Computed values

As measured, undoped HgGa2Se4 (I-4) has a band gap of 1.95 eV (300 K, unpolarized, optical absorption). When Ga-site Ti (Ti_{Ga}) (site 1 of 2) in defect chalcopyrite HgGa2Se4 (10% Ti doping) is calculated with PBE, the calculated widest gap in the density of states around EF is 1.020 eV and the calculated occupied-unoccupied gap is 0.000 eV. Experimentally, In0.75Ga0.25P (P63mc) has a band gap of 1.6 eV (nanostructure, 10 K, photoluminescence assigned to band-to-band emission). We ran LDA on Ga-site Zn (Zn_{Ga}) in In3GaP4 (P-43m) (1 out of 4) and found that its calculated widest gap in the density of states around EF is 0.627 eV and its calculated occupied-unoccupied gap is 0.000 eV.